First-principles data

[r2SCAN+rVV10] Ba2PtTe in Fm-3m: rigidity modulus = 14 GPa, E = 38 GPa
[r²SCAN] TiSrSiO5 in C2/c: volumetric mass density = 4.15 g/cm^3, cohesive energy = 6.47 eV atom⁻¹
[r²SCAN] In7Ni3 in Im-3m: volume per atom = 19.4 A^3/atom
[r²SCAN] GaNi2Mg in Fm-3m: formation energy per atom = -0.30 eV atom⁻¹
[HSE] NaSiH3 in Pnma: calculated minimum direct energy gap = 2.56 eV
[DD-r2SCANH with spin-orbit coupling] CuHgPS4 in Pc: energy by which the lowest direct gap exceeds the band gap with the DD-r2SCANH functional = 0.08 eV
[HISS] silver indium telluride in Ima2: HISS-predicted energy gap = 0.09 eV, calculated difference between the lowest direct and fundamental band gaps (E_dir − E_g) in HISS = 0.00 eV [lab value: AgInTe2 (I-42d): band gap 0.96 eV]
[r²SCAN] RhVAs in Pnma: ε_d of occupied Rh states = -3.32 eV
[r²SCAN] ScZnGa2 in P4/mmm: volume per atom = 16.5 A^3/atom
[r2SCAN, on the structure from r2SCAN, of the electrons alone] LiCaC2N in Cm: index of refraction computed with r²SCAN = 2.091, r2SCAN birefringence = 0.482
[r²SCAN] CoScSb in Pnma, no spin: volumetric mass density = 7.04 g/cm^3, cohesive energy = 4.35 eV atom⁻¹, DOS(E_F) = 1.00 per eV per atom
[GGA-PBE] Cr in Im-3m: bulk modulus B_0 = 186 GPa [lab value: bulk modulus 160.1 GPa (293 K)]